According to PBEsol, tetragonal ordered W2.5Mo0.5Si (space group P-4m2) has an elastic stiffness coefficient c33 of 547.6 GPa, an elastic stiffness coefficient c44 of 124.9 GPa, a ν (Hill average) of 0.283, a speed of sound (longitudinal, polycrystalline) of 5.673 km/s, an isotropic aggregate VS of 3.119 km/s and a Debye temperature (elastic) of 423.1 K. At the HSE06 level, hexagonal Hf2SiC (space group P63/mmc) shows an elastic stiffness coefficient c33 of 323.7 GPa, an elastic stiffness coefficient c44 of 131.6 GPa, a ν (Hill average) of 0.221, a speed of sound (longitudinal, polycrystalline) of 5.557 km/s, an isotropic aggregate VS of 3.325 km/s and a Debye temperature (elastic) of 439.9 K. At the PBEsol level, trigonal CsHgInF6 (space group P312) shows an elastic stiffness coefficient c33 of 23.81 GPa, an elastic stiffness coefficient c44 of 9.31 GPa, a ν (Hill average) of 0.359, a speed of sound (longitudinal, polycrystalline) of 2.726 km/s, an isotropic aggregate VS of 1.278 km/s and a Debye temperature (elastic) of 154.5 K. According to PBEsol, MgGa2GeN4 (space group I-4) has an elastic stiffness coefficient c33 of 252.2 GPa, an elastic stiffness coefficient c44 of 134.5 GPa, a ν (Hill average) of 0.271, a speed of sound (longitudinal, polycrystalline) of 7.529 km/s, an isotropic aggregate VS of 4.218 km/s and a Debye temperature (elastic) of 618.5 K. At the PBEsol level, trigonal RuCuAl (space group P-3m1) shows an elastic stiffness coefficient c33 of 393.3 GPa, an elastic stiffness coefficient c44 of 66.75 GPa, a free-carrier plasma energy averaged over all directions of 4.484 eV, a free-carrier plasma energy in the ab plane of 4.399 eV, an intraband plasma energy for polarisation parallel to the c axis of 4.649 eV and a (ρλ)_avg over directions of 10.47 10⁻¹⁶ Ω m². At the r²SCAN level, rhombohedral SnPbSi2 (space group R3m) shows an elastic stiffness coefficient c33 of 99.99 GPa, an elastic stiffness coefficient c44 of 24.76 GPa, a maximum phonon frequency at Γ (simulation cell) of 440.7 cm⁻¹, a ν (Hill average) of 0.288, a speed of sound (longitudinal, polycrystalline) of 3.951 km/s and an isotropic aggregate VS of 2.156 km/s. According to GAM, rhombohedral Rb2AuI (space group R-3m) has an elastic stiffness coefficient c33 of 14.24 GPa, an elastic stiffness coefficient c44 of 7.77 GPa, a ν (Hill average) of 0.287, a speed of sound (longitudinal, polycrystalline) of 2.017 km/s, an isotropic aggregate VS of 1.101 km/s and a Debye temperature (elastic) of 99.42 K. According to PBEsol, tetragonal Y4RuAg3 (space group P4/mmm) has an elastic stiffness coefficient c33 of 115.5 GPa, an elastic stiffness coefficient c44 of 39.44 GPa, a ν (Hill average) of 0.318, a speed of sound (longitudinal, polycrystalline) of 4.215 km/s, an isotropic aggregate VS of 2.179 km/s and a Debye temperature (elastic) of 259.5 K. According to PBEsol, La2Pd3Ge (space group R-3m) has an elastic stiffness coefficient c33 of 173.4 GPa, an elastic stiffness coefficient c44 of 19.37 GPa, a ν (Hill average) of 0.368, a speed of sound (longitudinal, polycrystalline) of 4.099 km/s, an isotropic aggregate VS of 1.874 km/s and a Debye temperature (elastic) of 234.2 K. At the PBEsol level, trigonal MoSi5C6 (space group P3m1) shows an elastic stiffness coefficient c33 of 509.6 GPa, an elastic stiffness coefficient c44 of 117.0 GPa, a ν (Hill average) of 0.225, a speed of sound (longitudinal, polycrystalline) of 10.31 km/s, an isotropic aggregate VS of 6.138 km/s and a Debye temperature (elastic) of 917.8 K. At the PBEsol level, MgAg3B (space group P63/mmc) shows an elastic stiffness coefficient c33 of 144.4 GPa, an elastic stiffness coefficient c44 of 62.16 GPa, a ν (Hill average) of 0.317, a speed of sound (longitudinal, polycrystalline) of 4.681 km/s, an isotropic aggregate VS of 2.423 km/s and a Debye temperature (elastic) of 325.5 K. According to HSE06, trigonal Ti3TaZn2 (space group P-3m1) has an elastic stiffness coefficient c33 of 235.3 GPa, an elastic stiffness coefficient c44 of 65.81 GPa, a ν (Hill average) of 0.296, a speed of sound (longitudinal, polycrystalline) of 5.293 km/s, an isotropic aggregate VS of 2.847 km/s and a Debye temperature (elastic) of 374.6 K. According to PBEsol, trigonal Ni2Sn3 (space group P-3m1) has an elastic stiffness coefficient c33 of 90.16 GPa, an elastic stiffness coefficient c44 of 15.75 GPa, a free-carrier plasma energy averaged over all directions of 6.496 eV, a free-carrier plasma energy in the ab plane of 6.335 eV, an intraband plasma energy for polarisation parallel to the c axis of 6.806 eV and a (ρλ)_avg over directions of 9.264 10⁻¹⁶ Ω m². According to PBEsol, tetragonal Sc3Pt2Ga (space group P4/mmm) has an elastic stiffness coefficient c33 of 156.2 GPa, an elastic stiffness coefficient c44 of 62.81 GPa, a free-carrier plasma energy averaged over all directions of 4.594 eV, a free-carrier plasma energy in the ab plane of 5.143 eV, an intraband plasma energy for polarisation parallel to the c axis of 3.227 eV and a (ρλ)_avg over directions of 13.21 10⁻¹⁶ Ω m². At the PBEsol level, hexagonal Hf4AlSiC2 (space group P-6m2) shows an elastic stiffness coefficient c33 of 283.6 GPa, an elastic stiffness coefficient c44 of 123.8 GPa, a ν (Hill average) of 0.210, a speed of sound (longitudinal, polycrystalline) of 5.397 km/s, an isotropic aggregate VS of 3.270 km/s and a Debye temperature (elastic) of 429.7 K. According to PBEsol, rhombohedral La2Se3 (space group R-3c) has an elastic stiffness coefficient c33 of 51.21 GPa, an elastic stiffness coefficient c44 of 14.57 GPa, a ν (Hill average) of 0.382, a speed of sound (longitudinal, polycrystalline) of 3.592 km/s, an isotropic aggregate VS of 1.567 km/s and a Debye temperature (elastic) of 165.4 K. In the lab, La2Se3 (Th3P4 type, I-43d) shows a Debye temperature of 240 K (calorimetric, from lattice specific heat at 70 K). According to PBEsol, rhombohedral GeTiO3 (space group R-3) has an elastic stiffness coefficient c33 of 17.06 GPa, an elastic stiffness coefficient c44 of 2.11 GPa and a ν (Hill average) of 0.270. According to HSE03, trigonal NiCo2Sn2 (space group P3m1) has an elastic stiffness coefficient c33 of 308.3 GPa, an elastic stiffness coefficient c44 of 60.14 GPa, a ν (Hill average) of 0.297, a speed of sound (longitudinal, polycrystalline) of 5.205 km/s, an isotropic aggregate VS of 2.797 km/s and a Debye temperature (elastic) of 376.9 K. According to PBEsol, tetragonal TaRe3 (space group P4/nmm) has an elastic stiffness coefficient c33 of 471.7 GPa, an elastic stiffness coefficient c44 of 171.8 GPa, a ν (Hill average) of 0.313, a speed of sound (longitudinal, polycrystalline) of 5.126 km/s, an isotropic aggregate VS of 2.672 km/s and a Debye temperature (elastic) of 358.5 K. According to HSE06, Ba2Rh (space group P63mc) has an elastic stiffness coefficient c33 of 11.37 GPa, an elastic stiffness coefficient c44 of 2.55 GPa, a ν (Hill average) of 0.301, a speed of sound (longitudinal, polycrystalline) of 1.969 km/s, an isotropic aggregate VS of 1.051 km/s and a Debye temperature (elastic) of 99.09 K. At the PBEsol level, tetragonal SrTiPt2In (space group I-4m2) shows an elastic stiffness coefficient c33 of 182.7 GPa, an elastic stiffness coefficient c44 of 20.26 GPa, a ν (Hill average) of 0.405, a speed of sound (longitudinal, polycrystalline) of 3.680 km/s, an isotropic aggregate VS of 1.469 km/s and a Debye temperature (elastic) of 179.1 K. According to CAM-B3LYP, rhombohedral CdAlSbSe (space group R3m) has an elastic stiffness coefficient c33 of 110.3 GPa, an elastic stiffness coefficient c44 of 24.76 GPa, a ν (Hill average) of 0.279, a speed of sound (longitudinal, polycrystalline) of 4.365 km/s, an isotropic aggregate VS of 2.417 km/s and a Debye temperature (elastic) of 260.9 K. At the r2SCAN+D3(BJ) level, tetragonal V3S2 (space group I4/mmm) shows an elastic stiffness coefficient c33 of 67.96 GPa, an elastic stiffness coefficient c44 of 29.58 GPa and a ν (Hill average) of 0.202. At the HSE06 level, tetragonal CuGa3Bi2Se2 (space group P-4m2) shows an elastic stiffness coefficient c33 of 69.53 GPa, an elastic stiffness coefficient c44 of 33.22 GPa, a ν (Hill average) of 0.280, a speed of sound (longitudinal, polycrystalline) of 3.627 km/s, an isotropic aggregate VS of 2.004 km/s and a Debye temperature (elastic) of 221.8 K. At the PBEsol level, hexagonal ZrCuAl (space group P-6m2) shows an elastic stiffness coefficient c33 of 118.0 GPa, an elastic stiffness coefficient c44 of 93.65 GPa, a maximum phonon frequency at Γ (simulation cell) of 350.0 cm⁻¹, an in-plane ρλ product of 17.62 10⁻¹⁶ Ω m², a ν (Hill average) of 0.298 and a speed of sound (longitudinal, polycrystalline) of 5.685 km/s. According to PBEsol, tetragonal HfTa2Mo3C6 (space group P4/mmm) has an elastic stiffness coefficient c33 of 729.7 GPa, an elastic stiffness coefficient c44 of 165.2 GPa, a ν (Hill average) of 0.243, a speed of sound (longitudinal, polycrystalline) of 7.219 km/s, an isotropic aggregate VS of 4.205 km/s and a Debye temperature (elastic) of 629.8 K. At the PBEsol level, Ti2Pt2InSb (space group I-42d) shows an elastic stiffness coefficient c33 of 207.8 GPa, an elastic stiffness coefficient c44 of 65.01 GPa, a ν (Hill average) of 0.330, a speed of sound (longitudinal, polycrystalline) of 4.663 km/s, an isotropic aggregate VS of 2.347 km/s and a Debye temperature (elastic) of 291.3 K. At the PBEsol level, tetragonal SrAgCuSi2 (space group I-4m2) shows an elastic stiffness coefficient c33 of 158.9 GPa, an elastic stiffness coefficient c44 of 60.76 GPa, a free-carrier plasma energy averaged over all directions of 5.528 eV, a free-carrier plasma energy in the ab plane of 5.170 eV, an intraband plasma energy for polarisation parallel to the c axis of 6.183 eV and a (ρλ)_avg over directions of 13.51 10⁻¹⁶ Ω m². According to PBEsol, rhombohedral FeSi (space group R-3m) has an elastic stiffness coefficient c33 of 400.4 GPa, an elastic stiffness coefficient c44 of 143.2 GPa, a ν (Hill average) of 0.293, a speed of sound (longitudinal, polycrystalline) of 7.893 km/s, an isotropic aggregate VS of 4.271 km/s and a Debye temperature (elastic) of 654.2 K. Experimentally, FeSi (P213) has a Debye temperature of 690 K (from elastic constants, ultrasonic elastic constants). According to PBEsol, tetragonal MgYZn2Al (space group I-4m2) has an elastic stiffness coefficient c33 of 114.7 GPa, an elastic stiffness coefficient c44 of 46.31 GPa, a ν (Hill average) of 0.272, a speed of sound (longitudinal, polycrystalline) of 5.165 km/s, an isotropic aggregate VS of 2.892 km/s and a Debye temperature (elastic) of 358.5 K. At the PBEsol level, hexagonal MgV4GaC2 (space group P-6m2) shows an elastic stiffness coefficient c33 of 263.1 GPa, an elastic stiffness coefficient c44 of 99.39 GPa, a ν (Hill average) of 0.210, a speed of sound (longitudinal, polycrystalline) of 7.388 km/s, an isotropic aggregate VS of 4.478 km/s and a Debye temperature (elastic) of 638.6 K. According to GFN1-xTB (tight binding), tetragonal Si5C3Ge2 (space group I-4m2) has an elastic stiffness coefficient c33 of 219.4 GPa, an elastic stiffness coefficient c44 of 87.10 GPa, a ν (Hill average) of 0.273, a Vickers hardness (empirical model) of 11.58 GPa, a speed of sound (longitudinal, polycrystalline) of 8.344 km/s and an isotropic aggregate VS of 4.659 km/s.